Calculated properties

## NdGaO3 (Pm-3m, No. 221)
r2SCAN results
magnetic moment per atom: 0.6 μB per atom

## Ba5Ga6 (P-6m2)
PET-OMat-S (machine-learned potential) results
ΔHf: -0.4 eV per atom

## TaNi6Si (P4/mmm, No. 123), keeping the TaNi6Ga lattice
r²SCAN-L results
electronic density of states near the Fermi level (within about 0.2 eV): 0.540 states/eV per atom

## IrCoNi2Al4 (Pmmm)
PBEsol+DMFT results
largest lasting magnetic moment of any d shell in the paramagnetic regime: 0.389 μ_B
instantaneous d-shell moment (maximum over sites): 1.357 μ_B
mass enhancement factor: 1.425

## ZrS (P4/nmm, No. 129), [100] axis strained uniaxially by -1%
LAK results
electronic density of states near the Fermi level (within about 0.2 eV): 0.633 states/eV per atom
average Fermi velocity: 4.672 10⁵ m/s

## Zr2Ru3PtSi2Ge (Amm2)
vdW-DF2 results
remark: doubtful: it includes the strain energy of another functional's geometry
ΔHf: -0.4 eV per atom

## Ni5Bi3In4 (P3m1)
PET-OMat-S (machine-learned potential) results
elastic tensor component C44: 19.73 GPa
Poisson's ratio (Voigt–Reuss–Hill average): 0.390
longitudinal sound speed in the polycrystalline material: 3.049 km/s
shear sound speed (polycrystalline): 1.295 km/s
elastic Debye temperature θD: 158.6 K

## V2WFe2 (R-3m)
MACE-MPA-0 (machine-learned potential) results
elastic tensor component C44: 76.63 GPa
Poisson's ratio (Voigt–Reuss–Hill average): 0.324
longitudinal sound speed in the polycrystalline material: 5.438 km/s
shear sound speed (polycrystalline): 2.774 km/s
elastic Debye temperature θD: 393.3 K

## TiGaF6 (R-3, No. 148)
PBEsol results
electronic density of states near the Fermi level (within about 0.2 eV): 0.743 states/eV per atom
DOS spin polarization near EF: 100 %
polycrystalline shear modulus in the Voigt-Reuss-Hill approximation: 30.20 GPa
Young's modulus E in the Hill approximation: 66.90 GPa
elastic tensor component C11: 62.15 GPa
elastic tensor component C12: -15.52 GPa

## C15 ErAl2, (001) biaxial strain, ε∥ = +2.4%, ε⊥ = 0
PBEsol results
magnetic moment per atom: 0.8 μB per atom
measured: ErAl2 (Fd-3m): net moment = 2.57 μB/atom (in a field of 7 T along [111], at 2 K, by dc magnetometry, on a single crystal)

## Al7As3P4 (R3m, No. 160)
SevenNet-l3i5 (machine-learned potential) results
lowest ω_opt(Γ) (< 0 if imaginary): 44.55 1/cm

## AuAg (P2_1/m, No. 11)
BLYP results
remark: doubtful
average Fermi velocity: 11.17 10⁵ m/s

## Pt4BSi (C2/m, No. 12)
r2SCAN results
volume per atom: 14 Å³ per atom

## Ca3FeNb2O9 (P-3m1, No. 164), under 6 GPa pressure
r2SCAN results
volume per atom: 12 Å³ per atom

## Cr7Sn (Pm-3), on the lattice of Cr7Ge
r2SCAN results
electronic density of states near the Fermi level (within about 0.2 eV): 0.795 states/eV per atom

## Co2NbGe2 (I4/mmm, No. 139)
PBEsol results
volume per atom: 14 Å³ per atom

## Ga2Al2BAs5 (R3m, No. 160), [0001] axis strained uniaxially by -1.2%
HSE06 results
calculated direct band gap: 0.916 eV
strain-induced change in total energy: 1.588 meV atom⁻¹
applied uniaxial stress (σ > 0 for tension): -2.010 GPa

## VCoSi (Pnma)
EV93 results
calculated VBM–CBM gap: 0.0 eV

## chalcopyrite CdGeAs2, -1.5% (110) biaxial strain
r2SCAN results
strain-induced change in total energy: 4.239 meV atom⁻¹
average in-plane normal stress (+ tensile, − compressive): -1.764 GPa

## Sn2C7Si (Cm)
PBEsol results
volume per atom: 10 Å³ per atom

## Cs2LiLuI6 (Fm-3m, No. 225)
PET-OMAD-S (machine-learned potential) results
remark: without LO-TO splitting
top zone-centre optical mode: 187 1/cm

## B20 CrGe (P213)
PBEsol results
electronic density of states near the Fermi level (within about 0.2 eV): 0.974 states/eV per atom
DOS spin polarization near EF: 29.04 %
maximum site-projected spin moment: 0.771 μ_B

## Zr2Co3Ni (R-3m, No. 166), -0.75% (10-10) biaxial strain
mBEEF results
electronic density of states near the Fermi level (within about 0.2 eV): 1.207 states/eV per atom

## Nb2Sn3Se10 (C2/m, No. 12)
r²SCAN+D3(BJ) results
ΔHf: -0.6 eV per atom

## NpN (Fm-3m, No. 225)
PBEsol results
elastic tensor component C12: 101.5 GPa
elastic tensor component C44: 60.09 GPa
Poisson's ratio (Voigt–Reuss–Hill average): 0.310
longitudinal sound speed in the polycrystalline material: 4.557 km/s
shear sound speed (polycrystalline): 2.392 km/s
elastic Debye temperature θD: 332.1 K

## CoCu (R-3m, No. 166)
PBEsol results
electronic density of states near the Fermi level (within about 0.2 eV): 0.988 states/eV per atom
average Fermi velocity: 3.400 10⁵ m/s
DOS spin polarization near EF: -65.23 %
maximum site-projected spin moment: 1.541 μ_B
total energy with respect to the Amm2 structure: 26.89 meV atom⁻¹

## IrPd2Ge4 (P-1, No. 2), [001] axis strained uniaxially by -2%
r2SCAN results
lattice parameter a: 3.367 Å
b: 6.223 Å
lattice parameter c: 6.391 Å
theoretical density: 9.879 g/cc
avg. NN distance rNN: 2.496 Å
d_min(Ge–first shell): 2.490 Å

## cubic perovskite BaNbO3 (Pm-3m, No. 221), under 2 GPa pressure
PBEsol results
electronic density of states near the Fermi level (within about 0.2 eV): 0.241 states/eV per atom
polycrystalline shear modulus in the Voigt-Reuss-Hill approximation: 103.3 GPa
Young's modulus E in the Hill approximation: 263.6 GPa
elastic tensor component C11: 377.8 GPa
elastic tensor component C12: 105.0 GPa
elastic tensor component C44: 85.65 GPa

## Mn6BGe2 (P-62m, No. 189)
SevenNet-l3i5 (machine-learned potential) results
remark: doubtful: it relaxed to a cell whose proportions differ from the given one's by over 8%
ΔHf: -0.2 eV per atom

## Rh2Ni3 (Immm), +1.5% biaxial strain in the (001) plane, other dimensions held
PET-OMat-S (machine-learned potential) results
strain-induced change in total energy: 7.283 meV atom⁻¹
average in-plane normal stress (+ tensile, − compressive): 6.117 GPa

## La2RhPt3Ge4 (P-4m2, No. 115)
PET-OMAD-S (machine-learned potential) results
polycrystalline shear modulus in the Voigt-Reuss-Hill approximation: 33.93 GPa
Young's modulus E in the Hill approximation: 93.85 GPa
elastic tensor component C11: 170.3 GPa
elastic tensor component C12: 100.7 GPa
elastic tensor component C13: 121.3 GPa
elastic tensor component C33: 183.0 GPa

## Mg12Zn2In3Ga (P-6, No. 174), +2% (10-10) biaxial strain
PET-OMat-S (machine-learned potential) results
volume per atom: 22 Å³ per atom